Calculated properties

[r2SCAN+U] orthorhombic Ba2 O6 Re1 Ti1 in Pmma: density = 7.75 g/cm³
[r2SCAN meta-GGA] tetragonal C1 K1 O1 in I4/mmm: net moment = 0.00 μB per atom
[r2SCAN meta-GGA] tetragonal B4 Ca1 Pt4 in P42/n: density = 11.72 g/cm³, cohesive energy = 5.95 eV/atom, states at Fermi level = 0.268 per eV per atom
[r2SCAN meta-GGA] rhombohedral Ga1 Pd2 Sb1 Zr2 in R3m: net moment = 0.00 μB per atom
[HSE06 hybrid DFT] tetragonal Ba1 Cr1 O6 Si2 in I4/mmm: computed least direct gap = 4.18 eV
[r2SCAN+rVV10] monoclinic Ga1 Ir1 Na1 O5 in C2/c: net moment = 0.00 μB per atom
[BEEF-vdW] rock salt LaP: net moment = 0.00 μB per atom
[r2SCAN+rVV10] hexagonal Ge1 Mn2 Te3 in P63/mmc: density = 6.29 g/cm³, energy above competing phases = 48 meV/atom, cohesive energy = 3.44 eV/atom
[r2SCAN+U] tetragonal F6 K1 Ti2 in P4/nmm: energy of formation = -3.45 eV per atom
[GGA-PBEsol] tetragonal Li1 Ru3 Si2 in I4/mmm: density = 8.44 g/cm³, states at Fermi level = 0.72 per eV per atom
[r2SCAN+rVV10] wurtzite InSb in P63mc: shear modulus = 22 GPa, Young's modulus = 57 GPa [experiment: InSb (zincblende, F-43m): shear modulus 24.2 GPa (isotropic polycrystal average), Young's modulus 61.9 GPa (isotropic polycrystal average)]
[r2SCAN meta-GGA] Ω-U2Mo: density = 17.54 g/cm³, energy above competing phases = 45 meV/atom, cohesive energy = 5.48 eV/atom, states at Fermi level = 1.38 per eV per atom
[HSE06 hybrid DFT] rhombohedral C1 I1 N1 in R3m: computed band gap = 5.55 eV
[HSE06 hybrid DFT] monoclinic B1 H1 K1 O5 P1 in Cc: computed band gap = 7.88 eV
[r2SCAN meta-GGA] cubic Be1 Li1 Ni2 in Fm-3m: shear modulus = 81 GPa, Young's modulus = 204 GPa
[r2SCAN meta-GGA] monoclinic Ca1 Fe1 N3 Si1 in Cc: spin polarisation of a current along its best direction = 0.0 %, largest altermagnetic splitting = 0.00 eV, mean altermagnetic splitting = 0.000 eV, lead of the best altermagnetic order over the best other = -7.2 meV per magnetic atom
[GGA-PBE] cubic Al2 Ni1 Pt1 in Fm-3m: volume = 13.5 Å³ per atom
[GGA-PBE] orthorhombic Cu1 Si1 Ti1 in Pnma: bulk modulus = 150 GPa
[r2SCAN meta-GGA] orthorhombic Bi2 Mn1 Tl2 in Ibam: largest atomic moment = 4.10 μB, magnetisation = 0.00 T, size of the spin polarisation at Fermi level = 0.0 %, lead of parallel spins over the best other order = -32 meV per magnetic atom
[r2SCAN+rVV10] NaScRhAs in F-43m: volume = 16.0 Å³ per atom
[the learned potential PET-OMATPES, at its own relaxed structure and not DFT's] orthorhombic B2 Mn1 O4 in C222: volume in a learned potential, at its own relaxed structure = 8.12 Å³ per atom, formation energy in a learned potential, at its own relaxed structures = -2.228 eV per atom, energy above rivals in a learned potential, at its own relaxed structures = 208 meV per atom
[r2SCAN+rVV10] CaB2O4(I), spin-restricted: shear modulus = 42.9 GPa, Young's modulus = 111 GPa
[AFQMC on the volume (against r2SCAN)] cubic Ba2 I1 O6 Rb1 in Fm-3m: correction by AFQMC to the volume = -1.9 %
[GGA-PBE] K2SO4 in Cmcm: volume = 17.3 Å³ per atom [experiment: K2SO4 (Pnma): volume 15.17 Å³/atom (50 K, diffraction)]
[DD-r2SCANH with spin-orbit coupling] rhombohedral B1 Be2 F2 O3 Rb1 in R-3c: computed band gap = 10.92 eV [experiment: B1 Be2 F2 O3 Rb1 (R32): optical gap 8.18 eV (UV absorption edge)]
[a learned potential, on a structure that the potential relaxed and DFT didn't] orthorhombic Al1 N3 Pr2 in Cmc21: volume by a learned potential, on a structure that it relaxed and DFT didn't = 15.21 Å³ per atom, formation energy by a learned potential, on a structure that it relaxed and DFT didn't = -1.420 eV per atom, energy above rivals by a learned potential, on a structure that it relaxed and DFT didn't = 163 meV per atom
[HSE06 hybrid DFT] tetragonal Be1 F4 Mg1 in I-4: computed band gap = 9.06 eV
[r2SCAN meta-GGA] Li7AsF4 in I4/mmm: density = 2.61 g/cm³, energy above competing phases = 94 meV/atom, cohesive energy = 3.75 eV/atom
[HSE06 hybrid DFT] Bi2O2(SeO3) in Cc: computed least direct gap = 4.24 eV
[r2SCAN+U] orthorhombic Li1 Mn1 O4 V1 in Cmcm: computed band gap = 2.48 eV
[r2SCAN+rVV10] thorite (ThSiO4): net moment = 0.00 μB per atom
[r2SCAN+rVV10] MnCuP in P42/mmc: net moment = 0.00 μB per atom